DFT results

tetragonal CrAu4 in #87 (collinear AFM, moments changing sign from one (101) plane to the next) was studied in PBE, where its net magnetic moment μ equals 0.00 μ_B/atom. Within LDA, CdCl2-type NiCl2 in R-3m is found to have a net magnetic moment μ of 0.67 μ_B/atom. ilmenite cobalt metastannate in #148 (in the unit cell of MnSnO3) was studied in r²SCAN, where its net magnetic moment μ equals 0.00 μ_B/atom. monoclinic sodium ferrite in #12 ((001) biaxial strain, ε = -1%) was studied in AM05, where its net magnetic moment μ equals 0.00 μ_B/atom. In experiments on unstrained NaFeO2 (R-3m), the saturation moment per atom is 1.25 μB (in a saturating field, pulsed-field magnetization to 25 T). rhombohedral PbFe2SnO6 in #146 (uniaxial [0001] strain of -0.8%) was studied in PBE+U, where its net magnetic moment μ equals 0.00 μ_B/atom. orthorhombic K4CuCrS4 in #23 was studied in PW91, where its net magnetic moment μ equals 0.30 μ_B/atom. Within AM05, cubic K3MoBr6 in #225 (in the unit cell of K3MoCl6) is found to have a net magnetic moment μ of 0.30 μ_B/atom. half-Heusler TiFeSb was studied in PBEsol, where its net magnetic moment μ equals 0.32 μ_B/atom. hexagonal gadolinium oxide in #164 (under uniaxial strain of +2.4% in the [0001] direction, other dimensions fixed) was studied in LDA, where its net magnetic moment μ equals 2.80 μ_B/atom. monoclinic ZrV3O8 in #12 (uniaxial [010] strain of -3%) was studied in PBE+U, where its net magnetic moment μ equals 0.25 μ_B/atom. Within PBE+U, trigonal Gd3Al5SnO14 in #150 is found to have a net magnetic moment μ of 0.91 μ_B/atom. Within r²SCAN, body-centered cubic nickel (at 4.5 GPa) is found to have a net magnetic moment μ of 0.64 μ_B/atom. In the lab, Ni (bcc, Im-3m) shows a saturation moment per atom of 0.52 μB (film under 3.5 nm thick on GaAs(001)). trigonal FeNi3Si2 in #164 (in the unit cell of PdNi3Si2) was studied in PBEsol, where its net magnetic moment μ equals 0.28 μ_B/atom. A sheet of HfVSe4 was studied in PBE, where its net magnetic moment μ equals 0.00 μ_B/atom. Li3FeF6 in R-3 was studied in r²SCAN, where its net magnetic moment μ equals 0.50 μ_B/atom. Within PBE0, monoclinic ScAu2FeO4 in #12 is found to have a net magnetic moment μ of 0.00 μ_B/atom.